DFT results

Crystal; Symmetry; Case; Method; Remark; Result; experimental value
Sb₃AsSe₃; R3m; uniaxial ε_[11̄00] = +2.4%, ε_⊥ = 0; r2SCAN+rVV10; doubtful; harmonic average of the effective mass of holes over crystal directions 1.011 m_e; -
In4P2NSb; R3m; +1% biaxial strain in the (0001) plane; r²SCAN; -; "electronic DOS in a window of about ±0.2 eV centered on the Fermi energy 0.102 states/eV per atom; energy relative to the unstrained structure 1.628 meV per atom; avg. in-plane stress (+ = tension) 1.172 GPa"; -
HfNb₃N₄; R3̄m; -; revPBE; doubtful: it includes the strain energy of another functional's geometry; formation energy per atom -1.01 eV per atom; -
AgFeAsCl; R3m; -; MACE-MPA-0 (machine-learned potential); "not the ground state; doubtful: it relaxed to a cell whose proportions differ from the given one's by over 8%"; lowest Γ-point phonon frequency excluding acoustic modes (imaginary reported as negative) 22.21 cm⁻¹; -
BiScSeTe₂; R3m; -; PBE+D3(BJ); doubtful; mean clamped-ion dielectric constant 18.08; -
Li2InSn; Fm-3m; at 6 GPa; GGA-PBEsol; -; lowest Γ-point phonon frequency excluding acoustic modes (imaginary reported as negative) 105.2 cm⁻¹; -
LaBiAl₂O₆; P4/mmm; -; SevenNet-0 (machine-learned potential); -; bulk elastic modulus 198 GPa; -
L10 NiFe; P4/mmm; -; r²SCAN; -; "electronic DOS in a window of about ±0.2 eV centered on the Fermi energy 0.619 states/eV per atom; average Fermi velocity 4.952 10⁵ m/s; spin polarization ratio near the Fermi energy -52.18 %; maximum local spin moment 2.936 μB"; NiFe (alloy, Fm-3m): ordered moment 2.6 μB (for Fe, neutron diffuse scattering)
TiSTe; P6̄m2; -; PBE+D3(BJ); -; cell volume per atom 21.4 Å^3/atom; -
Zn3Al2SnO8; Cm; -; GGA-PBEsol; -; cell volume per atom 10.7 Å^3/atom; -
MgO; P4₂/mnm; [001] axis strained uniaxially by -2%; LAK; -; conduction-band effective mass 0.38 m_e; -
Hf2Ti2AlN3; P-3m1; +0.75% biaxial strain in the (0001) plane; PET-MAD-S 1.6 (machine-learned potential); -; "energy relative to the unstrained structure 1.604 meV per atom; avg. in-plane stress (+ = tension) 2.699 GPa"; -
Bi2CrMnO6; C2/c; -; PBE+U; -; maximum local spin moment 3.870 μB; -
MgGaAlO₄; Imma; [100] axis strained uniaxially by -2.4%; GGA-PBEsol; -; "energy relative to the unstrained structure 4.846 meV per atom; uniaxial tensile stress (negative in compression) -6.274 GPa"; -
In₂CdF₄; I4/mmm; with the lattice vectors of In₂FeF₄; r²SCAN; -; calculated band gap 2.46 eV; -
Cd₂HgS₃; P3m1; (0001) plane strained biaxially by +2%; r²SCAN; -; calculated direct band gap 0.490 eV; -
LiMnO₂; Fddd; -; GGA-PBEsol; -; distance from O to its farthest first-shell neighbor 2.320 Å; -
CrMoO₆; P42₁2; -; GGA-PBEsol; doubtful: it includes the strain energy of another functional's geometry; formation energy per atom -1.73 eV per atom; -
In₂SeS; -; ultrathin sheet; r²SCAN; -; formation energy per atom -0.69 eV per atom; -
Co₂Al; P3̄m1; -; GGA-PBEsol; -; magnetic moment 0.67 μB/atom; -
Hf₄Nb; P3̄m1; pressure: 0.5 GPa; GGA-PBEsol; -; calculated band gap 0.00 eV; -
Fe₄CoPtNi₂; P4/mmm; -; MACE-MPA-0 (machine-learned potential); -; lowest Γ-point phonon frequency excluding acoustic modes (imaginary reported as negative) 102.4 cm⁻¹; -
cubic Li3Bi; Fm-3m; -1.2% biaxial strain in the (001) plane; CHGNet 0.3.0 (machine-learned potential); -; "energy relative to the unstrained structure -0.061 meV per atom; avg. in-plane stress (+ = tension) 0.063 GPa"; -
Ge6SiC5; Cm; at 12 GPa; vdW-DF-cx; -; electronic DOS in a window of about ±0.4 eV centered on the Fermi energy 0.173 states/eV per atom; -
CsO₃Cl; Pmn2₁; -; GGA-PBE; -; cell volume per atom 21.3 Å^3/atom; CsO3Cl (R3m): volume 19.67 Å³/atom (298 K, diffraction)
ZrPtSi; Pnma; (001) plane strained biaxially by +2.25%; GGA-PBEsol; -; "distance from Si to its farthest first-shell neighbor 2.869 Å; strain along the (001) plane normal -1.480 %"; -
TlI; -; sheet, +1.5% biaxial strain in its plane; PBE+SOC; -; calculated band gap 2.54 eV; -
K4ZnP2; R-3m; -; GGA-PBEsol; doubtful; static ε_r 8.5; -
CoSb6Te2; P-62m; -; r²SCAN; -; cell volume per atom 27.1 Å^3/atom; -
TiTa₂NbC₄; Cm; (010) plane strained biaxially by +1.5%; SevenNet-l3i5 (machine-learned potential); -; cell volume per atom 11.3 Å^3/atom; -
InAuSb₂; P3m1; -; GGA-PBE; -; elastic Debye temperature θ_D 85.24 K; -
SnPt₃SSe₇; P3m1; (0001) plane strained biaxially by +0.8%; GGA-PBE; -; electronic DOS in a window of about ±0.4 eV centered on the Fermi energy 0.212 states/eV per atom; -